{"compound": "rhombohedral Sc2TiN2", "space_group": "R-3m, no. 166", "method": "DFT (LDA)", "formation enthalpy [eV/atom]": -1.83}
{"compound": "RuRh7", "space_group": "Fm-3m", "method": "DFT-PBEsol", "remark": "without LO-TO splitting", "highest optical phonon frequency at Γ [cm^-1]": 245}
{"compound": "rhombohedral CsAlSbH", "space_group": "R3m, no. 160", "method": "DFT-PBEsol", "VRH shear modulus G [GPa]": 17.23, "modulus of elasticity (Hill average) [GPa]": 42.78, "elastic stiffness constant C11 [GPa]": 58.51, "elastic stiffness constant C12 [GPa]": 23.67, "elastic stiffness constant C13 [GPa]": 11.49}
{"compound": "tetragonal CuAg2SnTe4", "space_group": "I-42m, no. 121", "method": "DFT-HSE06", "formation enthalpy [eV/atom]": -0.18}
{"compound": "tetragonal ScLi2Sb", "space_group": "P4/mmm, no. 123", "method": "PET-OMAD-S (machine-learned potential)", "remark": "without LO-TO splitting", "highest optical phonon frequency at Γ [cm^-1]": 352}
{"compound": "BeGaAlSe4", "space_group": "I-4", "system": "+1.6% biaxial strain in the (001) plane", "method": "DFT-PBEsol", "E_strain [meV/atom]": 2.521, "average in-plane stress (tensile positive) [GPa]": 1.121}
{"compound": "monoclinic ordered AuBr1.5Cl0.5", "space_group": "Pm, no. 6", "system": "pressure: 8 GPa", "method": "DFT (LDA)", "minimum optical phonon frequency ω_min at the Γ point (imaginary modes negative) [cm^-1]": 60.90}
{"compound": "trigonal Ca2In2Se5", "space_group": "P-3m1, no. 164", "method": "PET-MAD-S 1.6+D3(BJ) (machine-learned potential)", "bulk modulus K [GPa]": 35}
{"compound": "monoclinic ordered In0.5Ga0.5Sb", "space_group": "P2/m, no. 10", "method": "DFT-HSE06", "remark": "doubtful: it includes the strain energy of another functional's geometry", "formation enthalpy [eV/atom]": 0.08}
{"compound": "D019 MoIr3", "system": "(11-20)-plane biaxial strain: +2.4%, cell clamped out of plane", "method": "DFT-PBEsol", "remark": "without LO-TO splitting", "highest optical phonon frequency at Γ [cm^-1]": 197}
{"compound": "orthorhombic WB", "space_group": "Cmcm, no. 63", "system": "using the CrB cell parameters", "method": "DFT-r2SCAN", "mean nearest-neighbour (NN) spacing [Å]": 1.949, "⟨d⟩ from the W site to its 7 NNs [Å]": 2.181}
{"compound": "monoclinic MgGeP2O8", "space_group": "C2/m, no. 12", "method": "SevenNet-0 (machine-learned potential)", "remark": "without LO-TO splitting", "highest optical phonon frequency at Γ [cm^-1]": 1182}
{"compound": "delta′-NbN", "system": "-0.5% (11-20) biaxial strain", "method": "DFT-r2SCAN", "lattice parameter a [Å]": 2.961, "c-axis lattice parameter [Å]": 5.552, "D_calc [g/cm³]": 8.389, "mean nearest-neighbour (NN) spacing [Å]": 2.201, "minimum first-shell coordination distance d_min of N [Å]": 2.201, "largest N–ligand distance in the first coordination shell [Å]": 2.207, "observed": "unstrained NbN (hexagonal): density 8.4 g/cm³; unstrained NbN (δ (NbN II), hexagonal, P63/mmc): a = 2.968, c = 5.535 Å (X-ray powder diffraction)"}
{"compound": "Rh7Pt", "space_group": "Fm-3m", "method": "DFT-HSE06", "D(E) averaged from about 0.2 eV below to about 0.2 eV above E_F [states/eV per atom]": 0.933}
{"compound": "HfSnPtSe6", "space_group": "R3", "system": "at 1.5 GPa", "method": "optB88-vdW", "calculated minimum vertical band gap [eV]": 0.999}
{"compound": "trigonal Cu3Ir4Sn2", "space_group": "P-3m1, no. 164", "method": "MACE-MPA-0 (machine-learned potential)", "formation enthalpy [eV/atom]": 0.04}
{"compound": "triclinic HfTa4Mo", "space_group": "P-1, no. 2", "method": "DFT-HSE06", "calculated VBM–CBM gap [eV]": 0.00}
{"compound": "orthorhombic Sr2Bi2O7", "space_group": "Imma, no. 74", "method": "DFT-PBEsol", "average volume per atom [Å³/atom]": 15.1}
{"compound": "ScIn2GaN4", "space_group": "Pmm2", "method": "r²SCAN+D3(BJ)-ATM", "average volume per atom [Å³/atom]": 11.5}
{"compound": "rhombohedral TaS2", "space_group": "R-3m, no. 166", "system": "-2.4% [1-100] uniaxial strain", "method": "r²SCAN+D3(BJ)", "minimum optical phonon frequency ω_min at the Γ point (imaginary modes negative) [cm^-1]": 225.6}
{"compound": "zinc-blende GaN", "space_group": "F-43m, no. 216", "method": "GFN1-xTB (tight binding)", "average volume per atom [Å³/atom]": 12.9, "observed": "GaN (P63mc): volume 11.52 Å³/atom (diffraction)"}
{"compound": "tetragonal BeLi2SiTe4", "space_group": "I-4, no. 82", "method": "DFT-r2SCAN", "formation enthalpy [eV/atom]": -0.61}
{"compound": "trigonal SrAl2SiSn", "space_group": "P3m1, no. 156", "method": "DFT-HSE06", "average volume per atom [Å³/atom]": 25.2}
{"compound": "Ca3IrC4", "space_group": "C2/m", "method": "DFT-r2SCAN", "remark": "without LO-TO splitting", "highest optical phonon frequency at Γ [cm^-1]": 1697}